Calculated properties

Crystal  Symmetry  Case  Method  Remark  Result  expt.
cubic BAs  -  biaxial ε_∥ = +2.4%, (001) plane  PBE+D3  -  electron effective mass m* 0.31 m_e  -
WC-type HfS  -  -  optB88-vdW  without LO-TO splitting  ω_max(Γ) 306 cm^-1  -
trigonal TaZr2C3  P-3m1, #164  -  PBEsol+SOC  -  average DOS within approximately ±0.2 eV of the Fermi level 0.255 states/eV per atom  -
trigonal SnInAuPd2  P3m1, #156  -  r2SCAN  -  formation energy per atom -0.4 eV atom⁻¹  -
rock-salt CsF  Fm-3m  -3% biaxial strain in the (001) plane  GLLB-SC  doubtful  electron effective mass m* 0.61 m_e  -
B1 LiH  -  -  PBEsol  -  v_L (polycrystal) 10.78 km s⁻¹; polycrystalline transverse sound velocity 7.323 km s⁻¹; elastic Debye temperature θ_D 1196 K  longitudinal speed of sound = 10.67 km/s (polycrystal, 298 K, 6Li isotope, ultrasound), transverse speed of sound = 6.75 km/s (polycrystal, 298 K, 7Li isotope, ultrasound), Debye temperature = 936 K (0 to 298 K, calorimetric, average over temperature range)
Mo3NbN4  P4/mmm  -  PET-OMat-S (machine-learned potential)  -  lowest optical-branch frequency at the BZ center (negative for an imaginary mode) -370.6 cm^-1  -
tetragonal Cu2AgNi  I4/mmm, #139  -  PBE  -  Fermi-surface average of v_F 5.556 10⁵ m/s  -
rhombohedral GaInN2  R-3m, #166  uniaxial strain ε = +3% along [0001]  SevenNet-l3i5 (machine-learned potential)  -  strain energy 9.239 meV atom⁻¹; tension-positive uniaxial stress 8.703 GPa  -
NbP  P-6m2  -  PET-OMAD-S (machine-learned potential)  -  atomic volume 16 Å³/atom  -
Ni2Si  I4/mmm  -  LDA  -  average DOS within approximately ±0.2 eV of the Fermi level 0.387 states/eV per atom; Fermi-surface average of v_F 6.781 10⁵ m/s  -
tetragonal AlScN2  P-4m2, #115  -  PET-OMat-S (machine-learned potential)  -  lattice thermal conductivity (κ_xx + κ_yy + κ_zz)/3 at room temperature 88.50 W/(m K); basal-plane (⊥ c) lattice thermal conductivity at room temperature 99.79 W/(m K); c-axis lattice thermal conductivity at room temperature 65.91 W/(m K); isotropic average of the lattice thermal conductivity tensor at room temperature in the absence of isotopic disorder 88.57 W/(m K)  -
hexagonal AlC2  P6/mmm, #191  in the unit cell of AlB2  PBEsol  -  average DOS within approximately ±0.2 eV of the Fermi level 0.428 states/eV per atom; Fermi-surface average of v_F 8.592 10⁵ m/s; isotropically averaged Drude plasma energy 11.87 eV; basal-plane Drude plasma energy ħω_p 13.19 eV; ω_p ∥ c 8.653 eV; product of resistivity and electron mean free path, averaged over directions 3.825 10⁻¹⁶ Ω m²  -
trigonal HfSiC2  P3m1, #156  -  PBEsol  -  atomic volume 13 Å³/atom  -
tetragonal PdHf2  I4/mmm, #139  biaxial ε_∥ = -0.5%, (001) plane  PBEsol  -  strain along the (001) plane normal 0.692 %  -
rhombohedral MgK2C2O6  R-3m, #166  -  PBEsol  -  lowest optical-branch frequency at the BZ center (negative for an imaginary mode) 71.15 cm^-1  -
tetragonal Al2AsP  P-4m2, #115  (4+4) SL  PW91  -  atomic volume 22 Å³/atom  -
cubic InCuAu  F-43m, #216  -  PBEsol  -  mass per unit volume 10.61 g cm⁻³; ⟨d_NN⟩ 2.672 Å; a 6.170 Å; ⟨d_NN⟩ (Cu site, 4-fold coordination) 2.672 Å  -
Ru3Pt  P-6m2  -  LDA  -  average DOS within approximately ±0.2 eV of the Fermi level 0.789 states/eV per atom; Fermi-surface average of v_F 5.133 10⁵ m/s  -
hexagonal InTi2C  P6_3/mmc, #194  -  PBEsol  -  phonon-limited basal-plane resistivity at room temperature 8.606 micro-ohm cm; c-axis ρ_e-ph at room temperature 40.08 micro-ohm cm; electron-phonon coupling constant λ 0.128; mean free path of electrons at room temperature 18.66 nm  resistivity = 20 μΩ cm (300 K)
rocksalt TiC  Fm-3m, #225  uniaxial strain ε = -0.5% along [111]  r2SCAN  -  average DOS within approximately ±0.2 eV of the Fermi level 0.130 states/eV per atom; isotropically averaged Drude plasma energy 3.806 eV; basal-plane Drude plasma energy ħω_p 3.775 eV; ω_p ∥ c 3.869 eV; product of resistivity and electron mean free path, averaged over directions 23.61 10⁻¹⁶ Ω m²; bulk resistivity × MFP, basal plane 24.19 10⁻¹⁶ Ω m²  -
hexagonal TiSe  P-6m2, #187  -  PW91  -  theoretical band gap 0.0 eV  -
B3 ZnO  -  under 8 GPa  GW (G0W0 from LDA)  -  theoretical E_g^dir 2.314 eV  ZnO (zinc blende, F-43m) at ambient pressure: band gap = 3.27 eV
tetragonal AlAgRuNb  I-4m2, #119  -  PBEsol  -  average DOS within approximately ±0.2 eV of the Fermi level 0.984 states/eV per atom; Fermi-surface average of v_F 3.221 10⁵ m/s; elastic stiffness constant C11 213.9 GPa; elastic stiffness constant C12 217.0 GPa; elastic stiffness constant C13 150.4 GPa; elastic stiffness constant C33 219.0 GPa  -
delafossite InAgO2  R-3m, #166  -  PBEsol  doubtful: the gap is so narrow that the bands may be inverted  electron effective mass m* 0.30 m_e  -
tetragonal BeCd2Se3  I-4m2, #119  -  PBEsol  -  mass per unit volume 5.423 g cm⁻³; ⟨d_NN⟩ 2.455 Å; a 4.012 Å; unit-cell edge length c 17.91 Å; ⟨d_NN⟩ (Be site, 4-fold coordination) 2.303 Å  -
rutile-type RuO2  -  biaxial ε_∥ = +3%, (001) plane  PET-MAD-S 1.6 (machine-learned potential)  -  atomic volume 11 Å³/atom  unstrained RuO2 (P42/mnm): volume = 10.45 Å³/atom (diffraction)
tetragonal GaYN2  P-4m2, #115  biaxial ε_∥ = +0.75%, (110) plane  PBE  -  electron effective mass m* 0.22 m_e  -
Ni3CdP  Pm-3m  -  PBEsol  -  formation energy per atom -0.1 eV atom⁻¹  -
Pt3Ga  I4/mcm  -  LAK  -  average DOS within approximately ±0.4 eV of the Fermi level 0.504 states/eV per atom  -
NiAs-type SnPt  -  under 6 GPa  PET-OMAD-S (machine-learned potential)  -  atomic volume 19 Å³/atom  SnPt (P63/mmc) at ambient pressure: volume = 19.78 Å³/atom (diffraction)
hexagonal Mo2TaN3  P-62m, #189  -  r2SCAN  -  elastic stiffness constant C33 788.1 GPa; elastic stiffness constant C44 129.2 GPa; polycrystalline Poisson's ratio ν (Hill average) 0.280; v_L (polycrystal) 7.416 km s⁻¹; polycrystalline transverse sound velocity 4.102 km s⁻¹; elastic Debye temperature θ_D 624.9 K  -